Calculated properties

CdH2O2 (space group P-3m1)
functional: r2SCAN+D3
volume per atom: 9.8 A^3/atom
experimental value: CdH2O2 (Cm): volume = 9.85 Å³/atom (diffraction)

Ag4MoO4 (space group P-4m2), no spin
functional: r²SCAN
volume per atom: 17.2 A^3/atom

CrK3Mn2P3 (space group Cmme)
functional: r²SCAN
volume per atom: 22.8 A^3/atom

B3HfNi3Rh3 (space group P63mc)
functional: r²SCAN
volume per atom: 11.1 A^3/atom

Na2RaSiO4 (space group I-42m)
functional: r²SCAN
volume per atom: 14.7 A^3/atom

Cr2O8RbSc (space group P-3m1)
functional: r²SCAN
volume per atom: 17.1 A^3/atom

HgI5K3 (space group Cmc21)
functional: r2SCAN+rVV10
volume per atom: 44.8 A^3/atom

Au2C4Cs2N4Pt (space group P-1)
functional: r2SCANh
volume per atom: 22.9 A^3/atom

Tl3BrF2 (space group Cmcm)
functional: GGA-PBEsol
volume per atom: 28.0 A^3/atom

Cl6PtRb2 (space group Fm-3m)
functional: r2SCAN+rVV10
volume per atom: 26.3 A^3/atom
experimental value: volume = 26.82 Å³/atom (diffraction)

Eu2HF3 (space group P21/m)
functional: r²SCAN
volume per atom: 14.7 A^3/atom

BC2Mn6Si (space group Pmma)
functional: r²SCAN
volume per atom: 10.3 A^3/atom

Cr2F7Sc (space group C2/m)
functional: r2SCAN+U
volume per atom: 14.6 A^3/atom

ordered CrBr0.5Cl1.5 (space group Pm)
functional: r2SCAN+rVV10
volume per atom: 23.2 A^3/atom

AgCO3 (space group C2/m)
functional: optB86b-vdW
volume per atom: 12.6 A^3/atom

K4BeSb2 (space group R-3m)
functional: r2SCAN+rVV10
volume per atom: 39.7 A^3/atom

Li3Fe3Te2O12 (space group P1)
functional: r²SCAN
volume per atom: 10.6 A^3/atom

As2GaRbZn (space group I-4m2)
functional: r²SCAN
volume per atom: 24.9 A^3/atom

CoPTa (space group Pnma), non-spin-polarized
functional: GGA-PBE
volume per atom: 12.7 A^3/atom

KGdPd6O8 (space group Pm-3)
functional: r²SCAN
volume per atom: 12.3 A^3/atom

Ca2Te5Y2 (space group R-3m)
functional: r2SCAN+rVV10
volume per atom: 33.7 A^3/atom

AsMn4NaS3 (space group Pmm2)
functional: r²SCAN
volume per atom: 25.1 A^3/atom

GdNiZnGa3 (space group Cmcm)
functional: r²SCAN
volume per atom: 16.7 A^3/atom

CrFeN4Sc2 (space group Fmmm)
functional: HSE06+D3
volume per atom: 9.9 A^3/atom

Na2BeB2O5 (space group Fdd2)
functional: r²SCAN
volume per atom: 11.3 A^3/atom
experimental value: Na2BeB2O5 (C2/c): volume = 10.51 Å³/atom (293 K, diffraction)

Ag6Cs12F19 (space group P21/m)
functional: r²SCAN
volume per atom: 23.1 A^3/atom

LiMgO4VZn (space group P41)
functional: r2SCAN+U
volume per atom: 9.2 A^3/atom

CsO6RuTe (space group Imma)
functional: r2SCAN+rVV10
volume per atom: 14.5 A^3/atom

Bi5Pr3Ti (space group P63/mcm)
functional: r2SCAN+rVV10
volume per atom: 28.9 A^3/atom

AuS4Ta (space group I4/mcm)
functional: rev-vdW-DF2
volume per atom: 18.7 A^3/atom

BaGeZn (space group P4/nmm)
functional: r²SCAN
volume per atom: 26.5 A^3/atom
experimental value: BaGeZn (P63/mmc): volume = 27.68 Å³/atom (diffraction)

Hf2IrMn (space group Cmcm)
functional: r²SCAN
volume per atom: 16.5 A^3/atom